DFT results

[RPBE] cubic CsRbCd2F6 (Fm-3m), +1% uniaxial strain parallel to [111]: calculated band gap = 3.35 eV
[DFT-LDA] trigonal SnSi4C3Ge2 (P3m1): calculated band gap = 0.00 eV
[DFT-LDA] InGaSe2 (R3m), +3% uniaxial strain along [1-100] (remark: doubtful: the gap is so narrow that the bands may be crossed or inverted): calculated band gap = 0.08 eV
[MS2] delafossite silver indium oxide (R-3m), (10-10)-plane biaxial strain: -3.6%: calculated band gap = 0.46 eV; vs measured: unstrained AgInO2 (α, delafossite, R-3m): band gap 1.92 eV
[DFT (PBE)] monoclinic HfZr2CN2 (C2), +3.6% uniaxial strain parallel to [010]: calculated band gap = 0.00 eV
[GW (G0W0@PBE)] arsenopyrite iron sulfarsenide, strained +4.5% in shear between [100] and [010]: calculated band gap = 0.95 eV; vs measured: unstrained FeAsS (P21/c): band gap 0.78 eV
[DFT (PBEsol)] rhombohedral YSbTeSe (R3m), constrained to the YBiTeSe lattice: calculated band gap = 0.00 eV
[DFT (PBEsol)] Gadox (Gd2O2S): calculated band gap = 1.95 eV; vs measured: optical gap 4.6 eV (roughly, at an unstated temperature)